Calculated properties

With vdW-DF, we obtain for ordered Mo0.75W0.25O3 (Cm) a volume of 14.8 Å³/atom.
With DFT (PBEsol), we obtain for ZrNiAgAl (P-6m2) an elastic constant C33 of 262.2 GPa, an elastic constant C44 of 55.85 GPa, a Poisson's ratio (Hill average) of 0.310, a longitudinal speed of sound in a polycrystal of 5.523 km/s, a transverse speed of sound in a polycrystal of 2.897 km/s and an elastic Debye temperature of 381.4 K.
Calculations on SiTeS (I2_12_12_1) with r2SCANh (remark: doubtful: it includes the strain energy of another functional's geometry) yield an energy of mixing from SiS2 and SiTe2 in the I-42d structure of 40.16 meV/atom.
As measured, unstrained LaAlO3 (perovskite, R-3c) has a band gap of 5.6 eV. With hybrid DFT (HSE06), we obtain for rhombohedral lanthanum aluminium oxide (under uniaxial strain of +2.4% in the [1-100] direction, other dimensions fixed) a theoretical band gap of 5.13 eV.
Calculations on SnCd3S2Te2 (P3m1) (under 6 GPa pressure) with DFT (r2SCAN) yield a volume of 28.2 Å³/atom.
Calculations on CuVTi2 (P4_2/mmc) with DFT (PBEsol) yield a formation energy of -0.04 eV/atom.
With DFT (r2SCAN), we obtain for HfNbSnS6 (R3) a density of states within about 0.2 eV of the Fermi level of 0.233 states/eV per atom.
With DFT (r2SCAN), we obtain for Ga4SeS3Te2 (Cm) a static dielectric constant of 8.5.
Calculations on PtSi2 (Pnnm) with DFT (PBEsol) yield a formation energy of -0.50 eV/atom.
Calculations on HfSiC2 (Pmn2_1) with optB86b-vdW yield a density of states within about 0.2 eV of the Fermi level of 0.164 states/eV per atom.
With RPA@r2SCAN, we obtain for CdSn (Pm-3m) a formation energy of 0.15 eV/atom.
As measured, unstrained MgGeP2 (sphalerite, F-43m) has a band gap of 2.0 eV. With hybrid DFT (HSE06), we obtain for chalcopyrite magnesium germanium diphosphide (under biaxial strain of +2% in the (100) plane, other dimensions fixed) a theoretical smallest direct gap of 2.229 eV, an energy relative to the unstrained cell of 8.427 meV/atom and a mean in-plane stress, positive in tension of 2.941 GPa.
Calculations on Rh7Co (Fm-3m) with PBEsol+DMFT (remark: not the ground state) yield a largest lasting moment of a d shell in the paramagnet of 1.052 μB, a largest instantaneous moment of a d shell of 1.749 μB and a mass enhancement of the quasiparticles of 1.554.
Calculations on PtTiZr (P4/nmm) with DFT (PBEsol) yield an elastic constant C33 of 182.8 GPa, an elastic constant C44 of 83.54 GPa, a Poisson's ratio (Hill average) of 0.332, a longitudinal speed of sound in a polycrystal of 4.786 km/s, a transverse speed of sound in a polycrystal of 2.403 km/s and an elastic Debye temperature of 309.1 K.
With DFT (PBEsol), we obtain for HfRaO3 (Pm-3m) a formation energy of -3.35 eV/atom.
With hybrid DFT (HSE06), we obtain for SrPt3Zn2 (P6/mmm) a density of states within about 0.2 eV of the Fermi level of 0.385 states/eV per atom.
Calculations on NbLaBa2O6 (C2/m) (under uniaxial strain of +2% in the [010] direction, other dimensions fixed) with DFT (r2SCAN) yield an energy relative to the unstrained cell of 3.895 meV/atom and a uniaxial stress, positive in tension of 3.793 GPa.
With DFT (PBEsol), we obtain for MgHgTe2 (P-4m2) (remark: doubtful: two programs disagree under PBEsol) a lattice thermal conductivity along the c axis at 300 K of 1.280 W/(m K).
Calculations on RuVF6 (R-3) with DFT (PBEsol) yield an elastic constant C13 of 34.42 GPa, an elastic constant C33 of 94.67 GPa, an elastic constant C44 of 58.47 GPa, a largest spin moment on one atom of 1.368 μB, a Poisson's ratio (Hill average) of 0.141 and a longitudinal speed of sound in a polycrystal of 4.269 km/s.
With hybrid DFT (HSE06), we obtain for Pt2YGe2 (I4/mmm) a formation energy of -0.96 eV/atom.
Calculations on Al2Ir2La (I4/mmm) (same cell size and shape as LaIr2Ga2) with hybrid DFT (HSE06) yield a theoretical band gap of 0.00 eV.
Calculations on SrNb2Cu2 (I4/mmm) with DFT (PBEsol) yield a volume of 19.3 Å³/atom.
With HSE12s, we obtain for CuInY (I4mm) a density of states within about 0.2 eV of the Fermi level of 0.456 states/eV per atom and a mean Fermi velocity of 6.247 10⁵ m/s.
With DFT (r2SCAN), we obtain for zincblende cobalt mononitride (under 12 GPa pressure) a volume of 9.0 Å³/atom.
Calculations on WMgSe4 (C2/c) with rVV10 yield a lowest optical phonon at the zone centre (negative if imaginary) of -45.67 cm⁻¹.
With DFT (r2SCAN), we obtain for AlNiRuSc (F-43m) a density of states within about 0.2 eV of the Fermi level of 0.225 states/eV per atom and a mean Fermi velocity of 3.877 10⁵ m/s.
Measurements on ZrN (Fm-3m) find a volume of 11.99 Å³/atom (diffraction). Calculations on rock-salt ZrN (Fm-3m) with MACE-MPA-0 (machine-learned potential) yield a volume of 12.2 Å³/atom.
With DFT (r2SCAN), we obtain for Al2ScCNO (R-3m) a formation energy of -1.83 eV/atom.
Calculations on CdZn3Se3Te (Pmm2) with hybrid DFT (HSE06) yield a lattice constant a of 4.183 Å, a lattice constant b of 4.184 Å, a lattice constant c of 11.88 Å, a density of 5.377 g/cm³ and a mean distance to the nearest neighbour of 2.531 Å.
Calculations on ordered LiMg0.5Cd0.5 (Fm-3m) with HSE12s yield a volume of 18.9 Å³/atom.
With PET-OMAD-S (machine-learned potential), we obtain for ScPdAu4 (C2/m) a shear modulus (Hill average) of 44.10 GPa, a Young's modulus (Hill average) of 121.0 GPa, a Poisson's ratio (Hill average) of 0.371, a longitudinal speed of sound in a polycrystal of 3.724 km/s, a transverse speed of sound in a polycrystal of 1.685 km/s and an elastic Debye temperature of 221.1 K.
With DFT (r2SCAN), we obtain for Mg2SrSi2O7 (Imm2) a volume of 10.9 Å³/atom.